{"compound": "C₁₈H₁₄O₂Se₂", "space_group": "P-1", "method": "mBEEF", "remark": "doubtful", "mean electron effective mass [m_e]": 1.35}
{"compound": "Ag₂KPCl₆", "space_group": "R3", "method": "r2SCAN+D3(BJ)", "mean electron effective mass [m_e]": 2.30}
{"compound": "InCd₂AuS₄", "space_group": "I-42m", "method": "r²SCAN", "mean electron effective mass [m_e]": 0.09}
{"compound": "Cs₄Li₂PBi", "space_group": "Amm2", "method": "PBEsol", "mean electron effective mass [m_e]": 0.17}
{"compound": "C₁₄H₈Te₂", "space_group": "P2₁/c", "method": "HLE17", "mean electron effective mass [m_e]": 2.24}
{"compound": "Ag₃TeSe₃Br", "space_group": "R3m", "method": "r²SCAN", "mean electron effective mass [m_e]": 0.20}
{"compound": "wurtzite ZnTe", "space_group": "P63mc", "system": "+3% biaxial strain in the (11-20) plane", "method": "r²SCAN", "mean electron effective mass [m_e]": 0.11, "experiment": "unstrained ZnTe (F-43m): electron mass 0.13 m_e"}
{"compound": "TaYMgSrO₆", "space_group": "F-43m", "system": "using the BaMgYTaO₆ cell parameters", "method": "rMS-RPBEl", "mean electron effective mass [m_e]": 0.86}
{"compound": "C₆H₉N₃S₂", "space_group": "P2₁", "method": "LDA", "mean electron effective mass [m_e]": 1.78}
{"compound": "ordered RbSr₀.₅Ca₀.₅As₀.₅P₀.₅", "space_group": "Pm", "system": "[100] axis strained uniaxially by +1.5%", "method": "HSE06", "mean electron effective mass [m_e]": 0.24}
{"compound": "BiInTe3", "space_group": "R3m", "method": "HISS+SOC", "mean electron effective mass [m_e]": 0.19}
{"compound": "C₆H₄BBrO₂", "space_group": "C2/c", "method": "LDA", "mean electron effective mass [m_e]": 1.66}
{"compound": "CdGeCl₆", "space_group": "R-3", "system": "using the CdSnCl₆ cell parameters", "method": "GLLB-SC", "mean electron effective mass [m_e]": 0.58}
{"compound": "C₂Cl₄N₃P", "space_group": "Cmcm", "system": "[001] axis strained uniaxially by -1%", "method": "r2SCAN+D3(BJ)", "remark": "doubtful", "mean electron effective mass [m_e]": 4.11}
{"compound": "ordered Si₀.₅Sn₀.₅", "space_group": "I-4", "method": "PBEsol", "remark": "doubtful", "mean electron effective mass [m_e]": 0.26}
{"compound": "HgKN₃O₆", "space_group": "R3", "method": "HSE06", "remark": "doubtful: two programs disagree under PBEsol", "mean electron effective mass [m_e]": 0.48}
{"compound": "Al₆ScBP₈", "space_group": "P3m1", "method": "PBEsol", "mean electron effective mass [m_e]": 0.21}
{"compound": "CaOF", "space_group": "C2/m", "system": "biaxial ε∥ = +1.2%, (001) plane", "method": "mBEEF", "mean electron effective mass [m_e]": 1.40}
{"compound": "Ge3Cl2Br4", "space_group": "P-3m1", "method": "LDA", "mean electron effective mass [m_e]": 0.41}
{"compound": "ordered RbTa₀.₅Nb₀.₅O₃", "space_group": "Imm2", "system": "+3.38% [010]/[100] shear strain", "method": "PBEsol", "mean electron effective mass [m_e]": 0.48}
{"compound": "YBO₂Se", "space_group": "Cmc2₁", "method": "HSE06", "mean electron effective mass [m_e]": 1.52}
{"compound": "WSSe", "system": "sheet", "method": "PBEsol", "remark": "doubtful", "mean electron effective mass [m_e]": 0.62}
{"compound": "Ta₂O₅", "space_group": "C2/m", "method": "rev-vdW-DF2", "mean electron effective mass [m_e]": 0.45}
{"compound": "tetragonal GaAgS₂", "method": "r²SCAN", "mean electron effective mass [m_e]": 0.18}